First-principles data

According to r2SCAN+U, orthorhombic Sr2ZnCoO4 (#36) has a maximum local magnetic moment of 2.41 Bohr magnetons, a μ_0M of 0.00 T and a lowest energy among non-FM spin configurations, referenced to FM of -2 meV per magnetic atom.

According to r²SCAN, cubic Ti8Ta18Mn (#229) has a maximum local magnetic moment of 3.74 Bohr magnetons, a μ_0M of 0.00 T, an unsigned degree of spin polarisation at E_F of 0.00 % and a lowest energy among non-FM spin configurations, referenced to FM of -124 meV per magnetic atom.

According to r2SCAN+rVV10, orthorhombic BiRuF7 (#62) (remark: the magnetic order is undecided) has a maximum local magnetic moment of 1.13 Bohr magnetons, a μ_0M of 0.00 T and a lowest energy among non-FM spin configurations, referenced to FM of 0.0 meV per magnetic atom.

According to r²SCAN, monoclinic SrCrCoPdP3 (#12) has a maximum local magnetic moment of 2.17 Bohr magnetons, a μ_0M of 0.00 T, an unsigned degree of spin polarisation at E_F of 0.00 % and a lowest energy among non-FM spin configurations, referenced to FM of -43 meV per magnetic atom.

According to r2SCAN+U, monoclinic YCu2O4 (#15) has a maximum local magnetic moment of 0.64 Bohr magnetons, a μ_0M of 0.00 T and a lowest energy among non-FM spin configurations, referenced to FM of -2.1 meV per magnetic atom.

According to r2SCAN+U, monoclinic Ru2VO4F2 (#12) has a maximum local magnetic moment of 1.57 Bohr magnetons, a μ_0M of 0.00 T and a lowest energy among non-FM spin configurations, referenced to FM of -2 meV per magnetic atom.

At the r²SCAN level, tetragonal Mo3Mn (#123) shows a maximum local magnetic moment of 2.93 Bohr magnetons, a μ_0M of 0.33 T, an unsigned degree of spin polarisation at E_F of 31 % and a lowest energy among non-FM spin configurations, referenced to FM of 20 meV per magnetic atom.

According to r2SCAN+rVV10, triclinic Ag2InSbO6 (#2) has a maximum local magnetic moment of 0.31 Bohr magnetons, a μ_0M of 0.00 T and an unsigned degree of spin polarisation at E_F of 0.00 %.

At the r2SCAN+U+rVV10 level, BiCoGaO6 (P6322) shows a maximum local magnetic moment of 0.92 Bohr magnetons, a μ_0M of 0.00 T, an unsigned degree of spin polarisation at E_F of 0.00 % and a lowest energy among non-FM spin configurations, referenced to FM of -5 meV per magnetic atom.

At the r²SCAN level, SrRu2SiBi2 (P1) (remark: the magnetic order is undecided) shows a maximum local magnetic moment of 0.23 Bohr magnetons, a μ_0M of 0.00 T, an unsigned degree of spin polarisation at E_F of 4 % and a lowest energy among non-FM spin configurations, referenced to FM of 3 meV per magnetic atom.

According to r²SCAN, tetragonal SrLa5Ni2N6 (#129) (remark: the magnetic order is undecided) has a maximum local magnetic moment of 0.48 Bohr magnetons, a μ_0M of 0.06 T, an unsigned degree of spin polarisation at E_F of 79 % and a lowest energy among non-FM spin configurations, referenced to FM of 1 meV per magnetic atom.

At the r2SCAN+U+rVV10 level, FeOBr (Pmmn) shows a maximum local magnetic moment of 3.85 Bohr magnetons, a μ_0M of 0.00 T and a lowest energy among non-FM spin configurations, referenced to FM of -107 meV per magnetic atom.

According to r2SCAN+U, monoclinic LaMnF6 (#11) has a maximum local magnetic moment of 3.25 Bohr magnetons, a μ_0M of 0.00 T and a lowest energy among non-FM spin configurations, referenced to FM of -24 meV per magnetic atom.

According to r²SCAN, triclinic Ti5Nb2Mn9Zn2 (#1) (remark: the magnetic order is undecided) has a maximum local magnetic moment of 3.20 Bohr magnetons, a μ_0M of 0.00 T and an unsigned degree of spin polarisation at E_F of 0.00 %.

At the r²SCAN level, rhombohedral LiCa3OsO6 (#167) shows a maximum local magnetic moment of 1.31 Bohr magnetons, a μ_0M of 0.00 T and a lowest energy among non-FM spin configurations, referenced to FM of -50 meV per magnetic atom. Measurements on it find an ordered moment of 2.2 μB (for Os, neutron powder diffraction).

According to r²SCAN, rhombohedral Fe5CoPt2 (#166) has a maximum local magnetic moment of 3.20 Bohr magnetons, a μ_0M of 2.04 T, an unsigned degree of spin polarisation at E_F of 62 % and a lowest energy among non-FM spin configurations, referenced to FM of 118.5 meV per magnetic atom.